Computed values

r2SCAN run on SnTe (Fm-3m), on the lattice of GeTe (remark: doubtful) finished: density of states within about 0.2 eV of the Fermi level = 0.085 states/eV per atom
PBE+D3(BJ) run on SnSb2P2I2 (R3m) finished: density of states within about 0.2 eV of the Fermi level = 0.558 states/eV per atom
vdW-DF-C09 run on InAlAsSb (R3m) (remark: doubtful) finished: density of states within about 0.2 eV of the Fermi level = 0.033 states/eV per atom
PBEsol run on HfTa3C4 (C2/m), (100) plane strained biaxially by -1% finished: density of states within about 0.2 eV of the Fermi level = 0.277 states/eV per atom, energy relative to the unstrained cell = 4.594 meV/atom, mean in-plane stress, positive in tension = -6.620 GPa
PBEsol run on PdNiSi2 (P21) finished: density of states within about 0.2 eV of the Fermi level = 0.307 states/eV per atom
WC run on Cu4CoPtNi2 (P4/mmm) finished: density of states within about 0.2 eV of the Fermi level = 1.220 states/eV per atom, spin polarisation near the Fermi level = -63.62 %, largest spin moment on one atom = 1.649 μB
PBEsol run on L12 NbZn3 (Pm-3m) finished: density of states within about 0.2 eV of the Fermi level = 0.340 states/eV per atom, mean Fermi velocity = 5.554 10⁵ m/s, shear modulus (Hill average) = 80.89 GPa, Young's modulus (Hill average) = 203.3 GPa, elastic constant C11 = 217.2 GPa, elastic constant C12 = 100.2 GPa
PBE+D3(BJ) run on SnPtSe4 (C2/m), (100) plane strained biaxially by +2.4% finished: density of states within about 0.2 eV of the Fermi level = 0.199 states/eV per atom, energy relative to the unstrained cell = 8.840 meV/atom, mean in-plane stress, positive in tension = 2.535 GPa
WC run on Bi2O2Te (I4/mmm) finished: density of states within about 0.2 eV of the Fermi level = 0.046 states/eV per atom
PBEsol run on TaReS4 (P-6m2), under 6 GPa pressure finished: density of states within about 0.2 eV of the Fermi level = 0.680 states/eV per atom
LDA run on CuGaAsCl (R3m) finished: density of states within about 0.2 eV of the Fermi level = 0.255 states/eV per atom
PW91 run on WMo3 (P2/m), (001) plane strained biaxially by -3% finished: density of states within about 0.2 eV of the Fermi level = 0.591 states/eV per atom
PBE run on ZrMoRu2N2 (P4mm) finished: density of states within about 0.2 eV of the Fermi level = 0.783 states/eV per atom
rSCAN run on GaAlPSb (R3m), -2.25% biaxial strain in the (0001) plane, other dimensions held (remark: doubtful) finished: density of states within about 0.2 eV of the Fermi level = 0.012 states/eV per atom
PBEsol run on Mn2Au (I4/mmm) (remark: not the ground state) finished: density of states within about 0.2 eV of the Fermi level = 0.718 states/eV per atom, mean Fermi velocity = 3.859 10⁵ m/s, spin polarisation near the Fermi level = 1.92 %, largest spin moment on one atom = 3.228 μB [experimental value: ordered moment = 4 μB (tetragonal I4/mmm, for Mn, neutron powder diffraction)]
PBE+D3(BJ) run on HfSiTe (P4/nmm) (remark: doubtful) finished: density of states within about 0.2 eV of the Fermi level = 0.135 states/eV per atom